How well do first-principles methods describe brownmillerite-type Sr2Co2O5 (Ima2)?

Volume. Calculations give 13.7 Å³/atom with revPBE, 12.89 Å³/atom with HSEsol, 13.13 Å³/atom with r2SCAN+rVV10, 12.99 Å³/atom with r2SCAN, 13.06 Å³/atom with revPBE+D3, 12.04 Å³/atom with LDA, 12.98 Å³/atom with MS2, 13.33 Å³/atom with HSE06, 13.32 Å³/atom with PBE0, 13.56 Å³/atom with PBE+U, 13.32 Å³/atom with PBE, 12.59 Å³/atom with PBEsol, 13.86 Å³/atom with B3LYP and 13.59 Å³/atom with BEEF-vdW. Measurements give 13.36 Å³/atom (diffraction).